{"formula": "Co₂N", "sg": "#58", "xc": "r²SCAN", "maximum on-site magnetic moment [μ_B]": 1.10, "saturation magnetic polarisation J_s [T]": 0.00, "absolute value of the spin polarization at E_F [%]": 0.00, "FM stabilisation energy against the most favourable competing order [meV per magnetic atom]": -28}
{"formula": "Cs₂Ge₆N₃Sc₆", "sg": "#147", "case": "spin polarization neglected", "xc": "r²SCAN", "ΔE_f [eV atom⁻¹]": -0.83}
{"formula": "Al₂Ca₄GaO₁₀Sc", "sg": "#14", "case": "(114) face", "xc": "r²SCAN", "surface energy γ [J/m^2]": 1.45}
{"formula": "Ba₂FeO₆Ta", "sg": "#123", "xc": "r²SCAN+U", "total magnetic moment per atom [Bohr magnetons per atom]": 0.00}
{"formula": "Cd₁₅Hg₈S₁₆Se₈Sn", "sg": "#1", "xc": "r²SCAN+rVV10", "modulus of rigidity [GPa]": 13, "Young's modulus E [GPa]": 36}
{"formula": "Al₂Cs₂Mn₂Ni₅O₁₄", "sg": "#2", "case": "(001) face", "xc": "r²SCAN+U+rVV10", "surface energy γ [J/m^2]": 0.16}
{"formula": "C₃MoTa₂", "sg": "#71", "xc": "r²SCAN", "V/N [Å3/atom]": 10.9}
{"formula": "GdNaPd₁₄S₁₆", "sg": "#5", "case": "(100) face", "xc": "r²SCAN", "surface energy γ [J/m^2]": 0.83}
{"formula": "NaSrPaZrO6", "sg": "P21", "xc": "r²SCAN", "calculated density [g cm⁻³]": 6.14, "signed distance to the hull of all other phases (positive above) [meV per atom]": 41, "E_coh per atom [eV atom⁻¹]": 6.64}
{"formula": "BTi", "sg": "#62", "case": "pH: 7", "xc": "a Pourbaix diagram (r²SCAN, with tabulated energies of ions and oxides)", "ΔG_pbx (pH 7, 1.23 V) [eV atom⁻¹]": 7.07, "mole fraction of constituent elements other than O and H leached or evolved as gas at 1.23 V, pH 7 [%]": 50, "volume ratio of oxygen-containing solid products to the parent phase at pH 7 and 1.23 V": 1.5}
{"formula": "N₇Ta₂Th₃", "sg": "#139", "case": "(110) face", "xc": "r²SCAN", "WF [eV]": 3.04}
{"formula": "P₂₈S₅", "sg": "#7", "xc": "r²SCAN+rVV10", "ΔE_f [eV atom⁻¹]": -0.01}
{"formula": "Al₄O₇Sr", "sg": "#15", "xc": "r²SCAN", "V/N [Å3/atom]": 13.1, "measured": "volume = 13.03 Å³/atom (diffraction)"}
{"formula": "Cs₃Ga₃S₄Te₂", "sg": "#15", "xc": "r²SCAN+rVV10", "V/N [Å3/atom]": 33.8}
{"formula": "In₃LuO₆", "sg": "#147", "xc": "the study of doping limits (r²SCAN, against HSE06's band edges)", "p-type doping limit above the VBM [eV]": 0.95}
{"formula": "Ni2RuWRe2O11F", "sg": "P-1", "xc": "r²SCAN", "FM stabilisation energy against the most favourable competing order [meV per magnetic atom]": -17}
{"formula": "AgCd11Zn4Te15F", "sg": "Cm", "case": "(001) surface", "xc": "r²SCAN", "surface energy γ [J/m^2]": 0.27}
{"formula": "Ni₃RhSe₈", "sg": "#148", "xc": "r²SCAN", "ΔE_f [eV atom⁻¹]": -0.35}
{"formula": "Cl₈Rb₂Sr₃", "sg": "#12", "xc": "PBEsol ΔSCF, scaled to measurement", "estimated lowest 4f→5d absorption energy of Ce³⁺ [eV]": 3.61}
{"formula": "AlSi₅Ti₃", "sg": "#63", "xc": "r²SCAN", "V/N [Å3/atom]": 14.4}
{"formula": "K₂Rh₃Te₆", "sg": "#12", "xc": "r²SCAN+rVV10", "elongation of the crystal's equilibrium form": 1, "equilibrium morphology flatness": 1.54, "Wulff area fraction of the main facet family [%]": 32, "weighted surface energy of the Wulff shape [J/m^2]": 0.47, "nanoparticle formation energy (size 5 nm) [eV atom⁻¹]": -0.512, "degree of sphericity of the equilibrium crystal habit": 0.88}
{"formula": "Cr2GeO6", "sg": "Pnma", "xc": "r²SCAN", "ΔE_f [eV atom⁻¹]": -2.00}
{"formula": "F₄Mg₁₃O₂₈Sb₄Zn₇", "sg": "#121", "xc": "r²SCAN", "total magnetic moment per atom [Bohr magnetons per atom]": 0.00}
{"formula": "B₉CaLi", "sg": "#12", "xc": "HSE", "calculated energy gap [eV]": 0.53}